{"compound": "Janus SnSSe", "system": "+1% uniaxial strain along [11-20]", "method": "PET-OMAD-S+D3(BJ) (machine-learned potential)", "remark": "doubtful: it relaxed to a cell whose proportions differ from the given one's by over 8%", "volume [Å³/atom]": 22.3}
{"compound": "Ga3Sb3Te4Se2", "space_group": "P-1", "method": "PET-OMAD-S (machine-learned potential)", "volume [Å³/atom]": 26.6}
{"compound": "AlPtCu4 intermetallic", "space_group": "F-43m", "method": "TPSS", "volume [Å³/atom]": 12.6}
{"compound": "Sn3GeO8", "space_group": "P-4m2", "system": "at 2.5 GPa", "method": "HSE12s", "volume [Å³/atom]": 12.3}
{"compound": "perovskite KZnF3", "space_group": "Pm-3m", "system": "at 5 GPa", "measured": "KZnF3 (Pm-3m) at ambient pressure: volume 13.29 Å³/atom (diffraction)", "method": "hybrid DFT (HSE06)", "volume [Å³/atom]": 12.8}
{"compound": "B3 ZnO", "measured": "ZnO (P63mc): volume 11.90 Å³/atom (298 K, diffraction)", "method": "DFT (r2SCAN)", "volume [Å³/atom]": 11.9}
{"compound": "L12 Pt3Ti", "space_group": "Pm-3m", "system": "-2% uniaxial strain along [111]", "measured": "unstrained Pt3Ti (Pm-3m): volume 14.80 Å³/atom (diffraction)", "method": "optB86b-vdW", "volume [Å³/atom]": 15.0}
{"compound": "Cu3Au-type Pt3Zr", "measured": "volume 15.88 Å³/atom (diffraction)", "method": "EAM (force field)", "volume [Å³/atom]": 17.5}
{"compound": "Al2GaPSb2", "space_group": "Imm2", "method": "hybrid DFT (HSE06)", "volume [Å³/atom]": 26.0}
{"compound": "Ga2In2AsP3", "space_group": "R3m", "system": "at 1 GPa", "method": "hybrid DFT (HSE06)", "volume [Å³/atom]": 23.6}
{"compound": "CdCuAgSiSe4", "space_group": "I-4", "system": "+1.2% uniaxial strain along [110]", "method": "DFT (r2SCAN)", "volume [Å³/atom]": 24.0}
{"compound": "ordered Zr0.5Ti0.5", "space_group": "P-3m1", "system": "2 + 2 superlattice", "method": "PET-OMat-S (machine-learned potential)", "volume [Å³/atom]": 20.4}
{"compound": "Rb2CdZnAs2 (rubidium cadmium zinc arsenide)", "space_group": "P-6m2", "method": "DFT-LDA", "volume [Å³/atom]": 28.4}
{"compound": "beta-MnNi", "system": "+4.5% uniaxial strain along [001]", "measured": "unstrained MnNi (Pm-3m): volume 13.23 Å³/atom (diffraction)", "method": "hybrid DFT (HSE06)", "volume [Å³/atom]": 13.2}
{"compound": "NaLa2TaO6 (sodium lanthanum tantalum oxide)", "space_group": "P2_1/c", "system": "+3% uniaxial strain along [100]", "method": "DFT (PBEsol)", "volume [Å³/atom]": 13.8}
{"compound": "rock-salt ScSe", "space_group": "Fm-3m", "system": "-1% biaxial strain in the (001) plane", "measured": "unstrained ScSe (Fm-3m): volume 20.09 Å³/atom (diffraction)", "method": "hybrid DFT (HSE06)", "volume [Å³/atom]": 19.7}